In experiments on unstrained AuTe2I (Pmma), the volume is 30.24 Å³/atom (diffraction). We ran DFT-PBE on AuTe₂I in Pmma, no. 51 ((001) in-plane biaxial strain of +2.4%) and found that its volume is 33.2 Å³/atom.
We ran hybrid DFT (HSE06) on AgBiO₂ in C2/c, no. 15 and found that its calculated band gap is 2.30 eV.
When a sheet of WMoSe4 (+2% biaxial strain in its plane) is calculated with DFT (r2SCAN), the ionization energy is 5.54 eV.
When rock-salt PbTe in Fm-3m (+1.5% uniaxial strain along [001]) is calculated with revTPSS, the lowest optical phonon at the zone centre (negative if imaginary) is 28.06 cm⁻¹.
When LiYHfZrO₆ in I4̄, no. 82 is calculated with DFT-PBE, the energy of formation is -3.16 eV/atom.
We ran DFT-PBEsol on TiIrSi₂ in P2₁/m, no. 11 ((001) in-plane biaxial strain of -1%) and found that its volume is 13.8 Å³/atom.
When Ga2AlAs3 in I-4m2 is calculated with DFT-PBE, the density is 4.573 g/cm³, the mean distance to the nearest neighbour is 2.484 Å, the lattice constant a is 4.072 Å, the lattice constant c is 17.14 Å and the mean distance from the As site to its 4 nearest neighbours is 2.487 Å.
We ran DFT-PBE on PbSrHf₂O₆ in Fm3̄m, no. 225 (remark: doubtful: it includes the strain energy of another functional's geometry) and found that its energy relative to the P4/mmm structure is -0.71 meV/atom.
When Mo₄S₅Se₃ in P3m1, no. 156 ((0001) in-plane biaxial strain of -1%) is calculated with PBE+D3(BJ) (remark: doubtful), the mean electronic relative permittivity is 13.49 and the long-wavelength refractive index (mean over directions) is 3.673.
We ran PBEsol+D3(BJ) on HgBe₃S₂Se₂ in Pmm2, no. 25 ((010) in-plane biaxial strain of -1%) and found that its mean electron mass is 0.23 m_e.
We ran SevenNet-l3i5 (machine-learned potential) on Mg3CTe in Pm-3m (+2.4% biaxial strain in the (001) plane) and found that its volume is 18.8 Å³/atom.
When RbAgS in P4/nmm is calculated with DFT-PBEsol, the bulk modulus is 31 GPa.